r2SCAN meta-GGA gives Cs₃KRb₂Au₃Cl₃ (space group Cm) a static dielectric constant ε_0 of 6.
DFT (PBEsol) predicts that NaCa2AlS4 (space group I-42m) has a static dielectric constant ε_0 of 9.
r2SCAN meta-GGA predicts that Na₂InAlS₄ (space group I4̄) has a static dielectric constant ε_0 of 7.
r2SCAN meta-GGA gives BaMgZrSe₄ (space group P4/nbm) (+2.4% (001) biaxial strain, out-of-plane dimension fixed) a static dielectric constant ε_0 of 8.
r2SCAN+D3(BJ)-ATM gives InGa₂AlO₆ (space group R3̄) (biaxially strained by -0.75% in the (0001) plane) a static dielectric constant ε_0 of 13.
r2SCAN+D3(BJ) gives Cd4S3Se (space group P-4m2) a static dielectric constant ε_0 of 9.
r2SCAN meta-GGA predicts that MgTl₂SeSTe₂ (space group P1) (remark: doubtful) has a static dielectric constant ε_0 of 15.
In experiments on CuAlS2 (I-42d), the static permittivity is 7.78 (average over crystal directions). DFT (PBEsol) gives CuAlS₂ (space group P4₂/m) a static dielectric constant ε_0 of 6.